Simulation summary

Within rMS-RPBEl, hexagonal TiHfP (P$\bar{6}$2m, hexagonal) (+0.5% uniaxial strain along [11-20]) is found to have a volume of 16.0 Å³ per atom.
cubic PbPtDy (F$\bar{4}$3m, cubic) (on the lattice of DyAuPb) was studied in PBEsol+U, where its calculated band gap equals 0.00 eV.
Within MS-PBEl, Sr2AuZn3 (Imm2) is found to have a density of states within about 0.2 eV of the Fermi level of 0.632 states/eV per atom.
palmierite-type V$_{2}$Sr$_{3}$O$_{8}$ (+2% biaxial strain in the (10-10) plane, other dimensions held) was studied in LDA (remark: doubtful), where its mean electron effective mass equals 1.80 electron masses.
orthorhombic C$_{2}$H$_{6}$Te$_{2}$ (P2$_{1}$2$_{1}$2$_{1}$, orthorhombic) was studied in LC-ωPBE, where its calculated smallest direct gap equals 8.331 eV.
Within HSE06, trigonal MnScCsI$_{6}$ (P312, trigonal) (+3% biaxial strain in the (0001) plane) is found to have a net magnetic moment of 0.56 μB per atom.
Measurements on Sn4Pt (Ccce) find a volume of 23.39 Å³/atom (diffraction). Within HSE06, orthorhombic Sn$_{4}$Pt (Ccce, orthorhombic) is found to have a volume of 23.6 Å³ per atom.
Within PET-OMat-S (machine-learned potential), LaFe12 (I4/mmm) is found to have a bulk modulus of 79 GPa.
Within HSE06+D3(BJ), monoclinic ZnTeSe$_{2}$ (C2/m, monoclinic) (on the lattice of HgTeSe2) is found to have a calculated band gap of 0.78 eV.
Within r2SCAN50, tetragonal TbKCs$_{2}$Cl$_{6}$ (P4/mmm, tetragonal) (P4/mmm order with 67% unlike pairs) is found to have a calculated band gap of 0.00 eV.
tetragonal Sn$_{2}$AuPdLa (P4/nmm, tetragonal) was studied in PET-MAD-S 1.6 (machine-learned potential) (remark: without LO-TO splitting), where its highest zone-center phonon frequency equals 204 cm⁻¹.
triclinic C$_{10}$H$_{5}$ClO$_{3}$ (P$\bar{1}$, triclinic) was studied in rVV10 (remark: doubtful), where its hole mass (harmonic mean over directions) equals 6.384 m_e.
RuAl2 (I4/mmm) (+1.5% biaxial strain in the (100) plane, other dimensions held) was studied in AM05, where its energy relative to the unstrained cell equals 7.662 meV/atom and its mean in-plane stress, positive in tension equals 5.843 GPa.
Within PBEsol, orthorhombic Ni$_{4}$PdPt$_{3}$ (Pmm2, orthorhombic) is found to have a net magnetic moment of 0.49 μB per atom.
tetragonal B$_{4}$P$_{3}$As (I$\bar{4}$2m, tetragonal) (-3% uniaxial strain along [001]) was studied in HSE06, where its calculated band gap equals 1.35 eV.
monoclinic ordered Mg$_{2}$Cd$_{0.5}$Hg$_{0.5}$SnSe$_{4}$ (Pm, monoclinic) was studied in r²SCAN (remark: doubtful), where its hole mass (harmonic mean over directions) equals 0.878 m_e.
Measurements on C3H6N8O (P21/c) at ambient pressure find a volume of 9.62 Å³/atom (116 K, diffraction). Within r2SCAN+rVV10, monoclinic C$_{3}$H$_{6}$N$_{8}$O (P2$_{1}$/c, monoclinic) (at 4 GPa) is found to have a volume of 8.0 Å³ per atom.
triclinic V$_{2}$Mg$_{2}$O$_{7}$ (+1% uniaxial strain along [010]) was studied in r2SCAN+rVV10 (remark: doubtful), where its hole mass (harmonic mean over directions) equals 2.488 m_e.
tetragonal PtRh$_{2}$ScB (P4/mmm, tetragonal) was studied in PET-OMat-S (machine-learned potential), where its elastic constant C44 equals 49.39 GPa, its Poisson's ratio (Hill average) equals 0.324, its longitudinal speed of sound in a polycrystal equals 5.310 km/s, its transverse speed of sound in a polycrystal equals 2.707 km/s and its elastic Debye temperature equals 371.8 K.
orthorhombic WGeO$_{4}$ (Pnna, orthorhombic) (+1% biaxial strain in the (001) plane) was studied in PET-MAD-S 1.6 (machine-learned potential), where its energy relative to the unstrained cell equals 1.367 meV/atom and its mean in-plane stress, positive in tension equals 1.671 GPa.
orthorhombic TaGa$_{2}$SbO$_{8}$ (Cmmm, orthorhombic) was studied in PBEsol, where its calculated band gap equals 1.56 eV.
monoclinic CdAu$_{4}$Hf (C2/m, monoclinic) (on the lattice of HfAu4Zn) was studied in r²SCAN, where its bulk modulus equals 184 GPa.
Within PET-OMat-S (machine-learned potential), Zr2Ir2Al3Ga (Cm) (+3% biaxial strain in the (010) plane) is found to have a volume of 17.6 Å³ per atom.
Within PBEsol, BaLaZnNbO6 (P1) is found to have a volume of 13.0 Å³ per atom.